compound  space group  case  method  remark  result  observed
α-Ga$_2$O$_3$  -  +1.2% uniaxial deformation along [0001]  DFT-PBE  -  strain-induced change in total energy 1.140 meV per atom; uniaxial stress (tension positive) 3.234 GPa  -
In$_2$AlScN$_4$  P2/m, #10  +1% isotropic strain within the (001) plane  DFT-PBE  doubtful  average high-frequency dielectric constant 9.092  -
NdBa$_2$SbO$_6$  R-3, #148  -  CHGNet 0.3.0 (machine-learned potential)  -  mean atomic volume 16 Å³ per atom  NdBa2SbO6 (Fm-3m): volume = 15.59 Å³/atom (diffraction)
RuFe  Cm  -  DFT-PBEsol  doubtful  calculated band gap 0.0 eV  -
RuTiSr$_2$O$_6$  P4/mmm, #123  +2.4% isotropic strain within the (100) plane  DFT (r2SCAN)  -  lattice parameter c 8.055 Å; density 5.567 g/cc; average distance from each atom to its closest neighbor 2.128 Å; min. Sr–1NN distance 2.775 Å; maximum first-shell Sr–neighbour separation r$_{max}$ 2.863 Å; lattice strain perpendicular to the (100) planes -1.217 %  -
Al$_2$TaHf  P3m1, #156  -  DFT-PBE  -  D(E) averaged from about 0.4 eV below to about 0.4 eV above E$_F$ 0.803 states/eV per atom  -
MoTaHfC$_3$  P-3m1, #164  ordered P-3m1 structure with 33% unlike-atom pairs  MACE-MPA-0 (machine-learned potential)  -  mean atomic volume 11 Å³ per atom  -
Zn$_4$HgS$_5$  R3m, #160  -  Stillinger-Weber (force field)  -  bulk modulus B 80 GPa  -
ZrNCl  R-3m  -  SevenNet-0+D3(BJ) (machine-learned potential)  -  mean atomic volume 17 Å³ per atom  volume = 17.29 Å³/atom (diffraction)
HfTiCN  P4/mmm, #123  -  DFT (r2SCAN)  -  elastic stiffness coefficient c$_{13}$ 112.3 GPa; elastic stiffness coefficient c$_{33}$ 634.5 GPa; elastic stiffness coefficient c$_{44}$ 199.1 GPa; Poisson's ratio (Voigt–Reuss–Hill average) 0.189; polycrystalline longitudinal elastic wave velocity v$_l$ 7.536 km/s; polycrystalline shear wave velocity 4.667 km/s  HfTiCN (alloy, Fm-3m): Poisson's ratio = 0.21 (sound velocity)
AlInO$_3$  P6$_3$/mmc, #194  -0.5% uniaxial deformation along [0001]  DFT-PBEsol  -  mean transverse strain ε$_{trans}$ 0.156 %  -
α-quartz SiO2  P3221  +1% uniaxial strain along [0001]  DFT-PBE  without LO-TO splitting  highest-frequency Γ mode without LO–TO splitting 1140 1/cm  unstrained SiO2 (P3221): highest zone-centre phonon = 1157 cm⁻¹ (1.5 K, infrared reflectivity fit)
HgPbSe$_2$  P-6m2, #187  -  rev-vdW-DF2  -  enthalpy of formation -0.1 eV per atom  -
Cu3PS4  Pm  +0.8% biaxial strain in the (001) plane  DFT (r2SCAN)  -  D(E) averaged from about 0.2 eV below to about 0.2 eV above E$_F$ 0.395 states/eV per atom; strain-induced change in total energy 0.973 meV per atom; average in-plane stress (σ$_{xx}$ + σ$_{yy}$)/2 (tensile > 0) 1.236 GPa  -
Al$_2$CoTi  P4/mmm, #123  -  RPBE  -  calculated band gap 0.0 eV  -
SnAuAg$_2$  P3m1, #156  +1.5% isotropic strain within the (0001) plane  RPBE  -  mean atomic volume 21 Å³ per atom  -